Simulation summary

When t-HfO2 is calculated with GW (G0W0 from PBE), the calculated band gap is 6.0 eV. Measurements on HfO2 (P21/c) find a band gap of 5.9 eV.
We ran SCAN on TiSSe [P-3m1] (remark: doubtful: it includes the strain energy of another functional's geometry) and found that its formation energy from the elements is -1.4 eV per atom.
When orthorhombic Al4HfTiO10 [Amm2, no. 38] is calculated with MACE-MPA-0+D3(BJ) (machine-learned potential), the polycrystalline shear modulus in the Voigt-Reuss-Hill approximation is 91.11 GPa, the polycrystalline Young's modulus (Hill) is 234.1 GPa, the νH is 0.284, the longitudinal acoustic velocity (polycrystalline average) is 7.933 km s⁻¹, the vt (polycrystal) is 4.354 km s⁻¹ and the elastic Debye temperature θD is 656.3 K.
When tetragonal Mo2N (+1.5% uniaxial strain along [100]) is calculated with MACE-MPA-0 (machine-learned potential), the total energy per atom referenced to zero strain is 3.766 meV per atom and the uniaxial stress (+ tensile, − compressive) is 6.402 GPa.
We ran GGA-PBEsol on Hf2NbO6 [P-3m1] (-3% biaxial strain in the (0001) plane) and found that its calculated band gap is 0.0 eV.
We ran GGA-PBE on orthorhombic Hf2AlTiC4 [Pmmm, no. 47] (+0.5% uniaxial strain along [100]) and found that its density of states N(E) averaged over approximately EF ± 0.2 eV is 0.331 states/eV per atom.
When tetragonal InBN2 [P-4m2, no. 115] (+1.5% uniaxial strain along [110]) is calculated with revTPSS, the total energy per atom referenced to zero strain is 1.140 meV per atom and the uniaxial stress (+ tensile, − compressive) is 2.815 GPa.
When rhombohedral CaFe4O8 [R-3m, no. 166] is calculated with PET-OMat-S (machine-learned potential), the mean atomic volume is 12 A^3/atom.
When rhombohedral Ta4Mo2RuCo [R-3m, no. 166] (-2% biaxial strain in the (0001) plane) is calculated with MACE-MPA-0 (machine-learned potential), the total energy per atom referenced to zero strain is 17.38 meV per atom and the mean in-plane stress σ∥ (positive = tensile) is -8.839 GPa.
When monoclinic MgHfSi2O7 [C2, no. 5] is calculated with GGA-PBE, the unit-cell parameter a is 6.578 Å, the unit-cell edge length b is 8.512 Å, the c lattice constant is 4.761 Å, the calculated density is 4.757 g cm⁻³, the mean nearest-neighbour (NN) spacing is 1.717 Å and the lattice parameter β (conventional cell) is 103.7 deg.
When wurtzite LiF [P6_3mc, no. 186] is calculated with HSE06@PBE, the calculated Eg^dir is 9.849 eV. In experiments on LiF (Fm-3m), the band gap is 13.6 eV (direct).
When tetragonal SiO2 [I4_1/amd, no. 141] is calculated with WC, the mean atomic volume is 9 A^3/atom. In experiments on SiO2 (P3121), the volume is 12.58 Å³/atom (diffraction).
We ran PBE+D3(BJ) on GaAl3As4 [Pm] and found that its mean atomic volume is 23 A^3/atom.
When rhombohedral CdZn3S2Se2 [R3m, no. 160] (+1.2% biaxial strain in the (11-20) plane) is calculated with r²SCAN, the unit-cell parameter a is 4.014 Å, the c lattice constant is 39.76 Å, the calculated density is 4.816 g cm⁻³, the mean nearest-neighbour (NN) spacing is 2.407 Å, the smallest first-neighbour distance of sulfur is 2.340 Å and the maximum distance from S to its first-shell neighbors is 2.517 Å.
We ran HSE06@PBE on rhombohedral CdHfO3 [R32, no. 155] and found that its calculated Eg^dir is 4.224 eV.
We ran rev-vdW-DF2 on clinopyroxene MgGeO3 (at 6 GPa) and found that its calculated Eg^dir is 2.667 eV. As measured, MgGeO3 (Pbca) at ambient pressure has an optical gap of 5.68 eV (polycrystal, 295 K, diffuse reflectance).
When rhombohedral W4CoNi [R-3m, no. 166] (at 3 GPa) is calculated with GGA-PBEsol, the ΔV/V0 is -1.201 %.
We ran HSE on a sheet of ZrSnTe4 (remark: doubtful: this k-mesh is coarse for a metal) and found that its work function is 5.5 eV.
We ran GGA-PBEsol on 21R-SiC [R3m, no. 160] (+1% uniaxial strain along [0001]) and found that its total energy per atom referenced to zero strain is 1.682 meV per atom and its uniaxial stress (+ tensile, − compressive) is 5.255 GPa.
When trigonal InGa3Se3S [P3m1, no. 156] is calculated with PET-OMAD-S+D3(BJ) (machine-learned potential) (remark: without LO-TO splitting), the ω_max(Γ) is 313 1/cm.
We ran PBE+D4 on tetragonal Na6O2BrI [P4/mmm, no. 123] (+1% biaxial strain in the (100) plane) and found that its electron effective mass is 0.28 mₑ.
We ran MACE-MPA-0 (machine-learned potential) on trigonal HfZrTi2Nb2N6 [P3m1, no. 156] (-1.2% biaxial strain in the (0001) plane) and found that its mean atomic volume is 11 A^3/atom.
We ran LDA on BiFe2AlO6 [R3] and found that its harmonic average of the effective mass of holes over crystal directions is 1.423 mₑ and its maximum spin magnetic moment on a single atom is 3.882 μ_B.
We ran PET-OMat-S (machine-learned potential) on rhombohedral ThGa [R-3m, no. 166] (remark: doubtful: it relaxed to a cell whose proportions differ from the given one's by over 8%) and found that its ΔE relative to Pnma is 249.9 meV per atom.